Simulation summary

| formula | symmetry | case | functional | bulk modulus K [GPa] | experimental value |
|---|---|---|---|---|---|
| rock-salt calcium oxide | - | at 8 GPa | PET-OMAD-S (machine-learned potential) | 145 | CaO (Fm-3m) at ambient pressure: bulk modulus = 112 GPa (300 K, adiabatic) |
| In4SbN3 | P-43m | - | PET-OMAD-S (machine-learned potential) | 93 | - |
| B1 calcium selenide | - | - | LDA | 57 | bulk modulus = 51 GPa (equation of state) |
| TaRhAl2 | P4/mmm | - | MACE-MPA-0 (machine-learned potential) | 184 | - |